DFT results

HSE gives a neutral Sn vacancy (site 2 of 2) in MgPb2Sn2Se5 (Imm2) (30-atom cell) a computed widest gap near the Fermi level of 0.540 eV and a computed gap between filled and empty levels of 0.059 eV.

When undoped CuSiO3 (dehydrated dioptase, R-3) is measured, the band gap is 3.52 eV (powder, 300 K, UV-VIS reflectance). LDA+U gives a Mo dopant on a Si site in orthorhombic CuSiO3 (No. 51) (1 of 8 replaced) (remark: not the ground state; doubtful) a computed widest gap near the Fermi level of 0.904 eV and a computed gap between filled and empty levels of 0.108 eV.

HSE gives a vanadium dopant on a Ti site in cubic AlPtMnTi (No. 216) (1 of 8 replaced) a computed widest gap near the Fermi level of 1.037 eV and a computed gap between filled and empty levels of 0.000 eV.

GGA-PBEsol predicts that a Sn dopant on a Ge site in inverse perovskite Sr3GeO (No. 62) (1 of 8 replaced) has a computed widest gap near the Fermi level of 0.209 eV and a computed gap between filled and empty levels of 0.209 eV.

GGA-PBEsol gives a neutral vacant In site (site 3 of 5) in a sheet of GaIn5TeSe5 (calculated in a cell of 36 atoms) a computed widest gap near the Fermi level of 1.030 eV and a computed gap between filled and empty levels of 0.000 eV.

In the lab, TiSn2O4 (P42/mbc) shows an optical gap of 1.5 eV (roughly, the onset of the photovoltage, at an unstated temperature, by surface photovoltage spectroscopy, on a powder). HSE predicts that a Mn dopant on a Sn site in tetragonal TiSn2O4 (No. 135) (1 of 8 replaced) has a computed widest gap near the Fermi level of 2.055 eV, a computed gap between filled and empty levels of 2.055 eV, a net spin moment of the cell of 5 μB and a largest spin moment on one atom of 4.175 μB.

evGW0@PBEsol predicts that Zn4Se3Te (Pmm2) has a computed widest gap near the Fermi level of 2.093 eV and a computed gap between filled and empty levels of 2.093 eV.

Experimentally, Zn2MgO3 (alloy, P63mc) has a band gap of 3.99 eV (film, optical transmission). HSE gives a Ca dopant on a Mg site in orthorhombic Zn2MgO3 (No. 20) (1 of 8 replaced) a computed widest gap near the Fermi level of 3.281 eV and a computed gap between filled and empty levels of 3.281 eV.

BLYP gives monoclinic Ba2GeSe4 (No. 11) a computed widest gap near the Fermi level of 1.618 eV and a computed gap between filled and empty levels of 1.618 eV.

When undoped BaSi2 (orthorhombic, BaSi2 type, Pnma) is measured, the band gap is 1.3 eV (300 K, indirect; one of two listed values). DD-r²SCANH predicts that a Na dopant on a Si site (site 2 of 3) in orthorhombic BaSi2 (1 of 16 replaced) has a computed widest gap near the Fermi level of 0.413 eV, a computed gap between filled and empty levels of 0.413 eV, a net spin moment of the cell of 1 μB and a largest spin moment on one atom of 0.158 μB.

HSE predicts that a neutral vacant Mg site in orthorhombic Cd2MgSSe2 (No. 71) (calculated in a cell of 30 atoms) has a computed widest gap near the Fermi level of 1.298 eV and a computed gap between filled and empty levels of 0.000 eV.

TPSSh gives a Sn dopant on a Si site (site 3 of 6) in trigonal GeSi3 (No. 156) (1 of 24 replaced) a computed widest gap near the Fermi level of 0.831 eV and a computed gap between filled and empty levels of 0.831 eV.

TASK gives tetragonal Al5PSb4 (No. 82) a computed widest gap near the Fermi level of 2.046 eV and a computed gap between filled and empty levels of 2.046 eV.

HSE gives cubic RhSbSe (No. 198) a computed widest gap near the Fermi level of 1.186 eV and a computed gap between filled and empty levels of 1.186 eV.

Experimentally, VLaO4 (P21/c) has an optical gap of 3.4 eV (roughly, from a Tauc plot that assumes an indirect gap, at room temperature, by diffuse reflectance, on a polycrystal). HSE gives an In dopant on a vanadium site in m-VLaO4 (1 of 4 replaced) a computed widest gap near the Fermi level of 2.579 eV, a computed gap between filled and empty levels of 2.579 eV, a net spin moment of the cell of 2 μB and a largest spin moment on one atom of 0.919 μB.

Experiment gives SbSI (phase not stated) an optical gap of 2.0 eV (approximate, intrinsic absorption edge). HSE06+D3(BJ) predicts that monoclinic SbSI (No. 12) has a computed widest gap near the Fermi level of 1.972 eV and a computed gap between filled and empty levels of 1.972 eV.

r²SCAN gives a neutral vacant Ga site (next to 4 P) in tetragonal Ga2NP (No. 115) (calculated in a cell of 32 atoms) a computed widest gap near the Fermi level of 0.237 eV and a computed gap between filled and empty levels of 0.000 eV.

TPSSh gives tetragonal zircon VBiO4 (No. 141) a computed widest gap near the Fermi level of 3.367 eV and a computed gap between filled and empty levels of 3.367 eV.

DFT-LDA predicts that a P dopant on a S site in cubic Ag4TeO4S (No. 198) (1 of 4 replaced) has a computed widest gap near the Fermi level of 0.714 eV and a computed gap between filled and empty levels of 0.000 eV.

HSE gives a Fe dopant on a Cu site in monoclinic CuRaB2O5 (No. 5) (1 of 6 replaced) (remark: doubtful) a computed widest gap near the Fermi level of 1.915 eV.

r²SCAN0 predicts that a neutral vacant O site (next to 2 Nb and 1 Zr) in monoclinic NbZrNO3 (No. 4) (calculated in a cell of 24 atoms) has a computed widest gap near the Fermi level of 2.253 eV and a computed gap between filled and empty levels of 1.815 eV.

GW (G0W0@r²SCAN) predicts that a neutral Sb-on-In antisite (next to 3 P and 1 Sb) in monoclinic In5P2As2Sb (No. 8) (calculated in a cell of 30 atoms) has a computed widest gap near the Fermi level of 0.464 eV and a computed gap between filled and empty levels of 0.464 eV.

AM05 gives monoclinic SnGe4O9 (No. 5) a computed widest gap near the Fermi level of 3.293 eV and a computed gap between filled and empty levels of 3.293 eV.

HSEsol predicts that a P dopant on a Se site in rhombohedral Ag3TeSe3Br (No. 160) (1 of 12 replaced) has a computed widest gap near the Fermi level of 0.708 eV, a computed gap between filled and empty levels of 0.708 eV, a net spin moment of the cell of 1 μB and a largest spin moment on one atom of 0.358 μB.